Computed values

In experiments on LiBC (hexagonal, alternating B-C layers, P63/mmc), the highest zone-centre phonon is 1167 cm⁻¹ (single crystal, polarized Raman backscattering). Within PET-OMAD-S (machine-learned potential), LiBC (P-6m2, No. 187) (remark: without LO-TO splitting) is found to have a highest phonon wavenumber at q = 0 (without LO–TO splitting) of 1074 1/cm.
HfSeH2 (R3m) was studied in vdW-DF3-opt1, where its G_Hill equals 76.12 GPa, its E_Hill equals 187.1 GPa, its elastic stiffness constant C11 equals 244.8 GPa, its elastic stiffness constant C12 equals 67.30 GPa and its elastic stiffness constant C13 equals 39.14 GPa.
Within r2SCAN, Zr₃P₄ (I-43d, No. 220) is found to have an atomic volume of 17.6 Å³ per atom.
Pb₂GeSn (P3m1, No. 156) (-2.4% biaxial strain in the (0001) plane, other dimensions held) was studied in r2SCAN, where its wavenumber of the lowest-lying optical phonon at the Brillouin zone centre (negative if imaginary) equals 18.00 1/cm.
Within DSH, Lu2ScBiO6 (R3) is found to have a theoretical Eg^dir of 4.834 eV.
GeBi₂Se₄ (R-3m, No. 166) (at 1.5 GPa) was studied in rVV10, where its wavenumber of the lowest-lying optical phonon at the Brillouin zone centre (negative if imaginary) equals 34.07 1/cm.
Mg₂ZnCdO₄ (I-4, No. 82) was studied in r2SCAN+D3(BJ), where its average high-frequency dielectric constant equals 3.670, its zero-frequency electronic refractive index (directional average) equals 1.916 and its linear birefringence (e-ray index minus o-ray index) equals 0.009.
Mo₂WSi₆ (C222, No. 21) was studied in PET-MAD-S 1.6 (machine-learned potential) (remark: without LO-TO splitting), where its highest phonon wavenumber at q = 0 (without LO–TO splitting) equals 417 1/cm.